Computed values

1. ordered ZrSe₁.₅Te₀.₅, 2D slab: GGA-PBEsol E_vac − E_VBM 5.72 eV
2. O₅WZr (space group Pmn2₁, orthorhombic), +3.6% equibiaxial strain in (010), other strain components zero: GGA-PBEsol average electron effective mass 0.64 m0
3. Ru2CoPtAl4 (space group Cmmm): GGA-PBEsol calculated bandgap energy 0.00 eV
4. CaClF (space group P6₃/mmc, hexagonal), biaxially strained by +2% in the (112̄0) plane: GGA-PBE strain perpendicular to the (112̄0) plane -2.044 %
5. N₈Si₃Zr₃ (space group R3, rhombohedral): LDA average electron effective mass 0.98 m0
6. Fe₂Ni₅ (space group C2/m, monoclinic), biaxially strained by +4.5% in the (001) plane: MEAM (force field) strain energy E_s 33.84 meV per atom, mean in-plane normal stress in the tension-positive convention 9.887 GPa
7. sinoite (N₂OSi₂): CHGNet 0.3.0 (machine-learned potential) average volume per atom 12.2 A^3/atom; vs experiment: volume 11.76 Å³/atom (diffraction)
8. Hf2TiC2N (space group I4mm): PET-MAD-S 1.6 (machine-learned potential) (remark: without LO-TO splitting) highest phonon wavenumber at q = 0 (without LO–TO splitting) 693 1/cm
9. ordered Si₂.₅Ge₀.₅N₄ (space group Cc, monoclinic), uniaxially strained by -2.4% along [100], zero transverse strain: r²SCAN average nearest-neighbor distance ⟨d_NN⟩ 1.723 angstrom, shortest N–X distance (X in the first shell) 1.708 angstrom, largest N–ligand distance in the first coordination shell 1.832 angstrom
10. CrPb (space group P63/mmc), on the lattice of CrSb: r²SCAN net magnetic moment μ 1.64 μB per atom
11. O₃RbW (space group Pm3̄m, cubic): GGA-PBEsol min. optical phonon freq. at Γ (imag. as negative) 163.5 1/cm
12. BaSnTi2O6 (space group Pmm2): GGA-PBEsol average volume per atom 13.0 A^3/atom